Simulation summary

| formula | space group | system | functional | remark | result | measured |
|---|---|---|---|---|---|---|
| 1T-CrTe2 | - | - | DFT-LDA | - | density of states within about 0.2 eV of the Fermi energy 0.500 states/eV per atom; Fermi-surface average of v_F 5.111 10⁵ m/s; spin polarization near the Fermi level 56.91 %; largest local magnetic moment (spin contribution) 2.329 μ_B | - |
| CuGaCl4 | I-4 | - | r2SCAN meta-GGA | - | formation energy -1.10 eV per atom | - |
| Ba2SrZr2TiO9 | P-3m1 | - | AM05 | doubtful: it includes the strain energy of another functional's geometry | formation energy -3.33 eV per atom | - |
| CO2 | Pnma | - | r2SCAN+D3(BJ) | - | calculated E_g (direct) 7.404 eV | - |
| alpha-B | - | ε_[11-20] = +1.6%, uniaxial | HSE06 hybrid DFT | - | average volume per atom 7.2 Å^3/atom | unstrained B (R-3m): volume = 7.32 Å³/atom (diffraction) |
| MgInSnSb | P4mm | ε_[001] = -0.75%, uniaxial | HSE06 hybrid DFT | doubtful | density of states within about 0.2 eV of the Fermi energy 0.415 states/eV per atom; Fermi-surface average of v_F 9.496 10⁵ m/s | - |
| Zr5Si4 | R-3m | - | PET-OMAD-S (machine-learned potential) | - | average volume per atom 19.7 Å^3/atom | - |
| LuCuSn2 | P4/nmm | - | r2SCAN meta-GGA | - | average volume per atom 21.4 Å^3/atom | - |
| ZrSeTe | C2/m | - | r2SCAN+D3(BJ) | - | cell parameter a 14.48 Å; unit-cell edge length b 3.890 Å; lattice constant c 6.729 Å; D_calc 5.793 g/cm^3; ⟨d_NN⟩ 2.754 Å | - |
| Sc2TaCo | Imm2 | +2% biaxial strain in the (010) plane, other dimensions held | r2SCAN+rVV10 | - | density of states within about 0.2 eV of the Fermi energy 0.714 states/eV per atom; Fermi-surface average of v_F 3.067 10⁵ m/s; strain energy per atom 11.38 meV/atom; direction-averaged in-plane stress σ_ip (positive for tension) 4.952 GPa | - |
| hcp Ar | - | - | HSE06+D3 | - | calculated energy gap 10.20 eV | Ar (fcc, Fm-3m): band gap = 14.2 eV |
| MgCu2ZnO4 | Pmm2 | on the lattice of MgSn2ZnO4 | rev-vdW-DF2 | - | magnetization M 0.12 Bohr magnetons per atom | - |
| Fe4CoNi3 | P4mm | - | MACE-MPA-0 (machine-learned potential) | - | incompressibility 175 GPa | - |
| TiAg6Al5 | Cmmm | - | PET-OMat-S (machine-learned potential) | - | Voigt–Reuss–Hill shear modulus 24.63 GPa; Hill Young's modulus E_H 67.83 GPa; ν (Hill average) 0.377; polycrystalline longitudinal sound velocity 4.283 km/s; polycrystalline transverse sound velocity 1.903 km/s; Debye temperature Θ_D from the average sound velocity 249.2 K | - |
| MgSnSSe | P2/m | under an applied pressure of 9 GPa | HSE06 hybrid DFT | - | density of states within about 0.2 eV of the Fermi energy 0.041 states/eV per atom | - |
| TiMnFePt | Pmmm | ε_[001] = +1.2%, uniaxial | DFT (PBEsol) | - | cell parameter a 3.381 Å; unit-cell edge length b 3.915 Å; lattice constant c 4.022 Å; D_calc 11.03 g/cm^3; ⟨d_NN⟩ 2.587 Å; minimum distance from Fe to its nearest neighbors 2.587 Å | - |
| Fe3Pd4 | C2/m | - | r2SCAN meta-GGA | - | magnetization M 1.51 Bohr magnetons per atom | - |
| Ni5O8 | F-43m | - | r2SCAN+rVV10 | doubtful | magnetization M 0.00 Bohr magnetons per atom | - |
| BaPt2Si | P6_3/mmc | - | HISS | - | calculated energy gap 0.00 eV | - |
| UNi2P2 | P4/nmm | - | DFT (PBEsol) | - | incompressibility 187 GPa | - |
| ScSb5Te9 | P3m1 | - | r2SCAN+D3(BJ) | - | harmonic average of the effective mass of holes over crystal directions 0.149 m_0; Voigt–Reuss–Hill shear modulus 19.85 GPa; Hill Young's modulus E_H 49.05 GPa; elastic stiffness coefficient c11 75.14 GPa; elastic stiffness coefficient c12 20.07 GPa | - |
| Cu2CdGeS2Te2 | Ama2 | - | r2SCAN meta-GGA | - | density of states within about 0.4 eV of the Fermi energy 0.104 states/eV per atom | - |
| KLuO2 | P63/mmc | at 5 GPa | HSE06 hybrid DFT | - | calculated E_g (direct) 5.719 eV | - |
| Pt7NiGe4 | C2/m | - | optB88-vdW | doubtful: it includes the strain energy of another functional's geometry | formation energy -0.25 eV per atom | - |
| AgAlTiSe4 | I-4 | - | SCAN | - | calculated energy gap 1.29 eV | - |
| C4H10N2O4 | P2_12_12_1 | - | r2SCAN+D3(BJ)-ATM | - | harmonic average of the effective mass of holes over crystal directions 4.169 m_0 | - |
| Zr2NiAs2 | P6_3/mmc | - | PET-OMat-S (machine-learned potential) | - | Voigt–Reuss–Hill shear modulus 55.69 GPa; Hill Young's modulus E_H 146.0 GPa; elastic stiffness coefficient c11 220.3 GPa; elastic stiffness coefficient c12 109.2 GPa; elastic stiffness coefficient c13 101.1 GPa; elastic stiffness coefficient c33 135.7 GPa | - |
| LuRhIn5 | P4/mmm | lattice parameters set to ScRhIn5 values | LDA+U+SOC | - | density of states within about 0.2 eV of the Fermi energy 0.314 states/eV per atom | - |
| In5AlN3Sb3 | Amm2 | - | BEEF-vdW | - | formation energy 0.39 eV per atom | - |
| TaNbCo3Ni3 | Amm2 | - | PET-OMat-S (machine-learned potential) | - | formation energy -0.27 eV per atom | - |
| Sc4SiGeTe2 | P2/m | - | optB88-vdW | doubtful: it includes the strain energy of another functional's geometry | formation energy -1.04 eV per atom | - |
| AuLi4 | I4/m | - | DFT (PBEsol) | - | average volume per atom 15.7 Å^3/atom | - |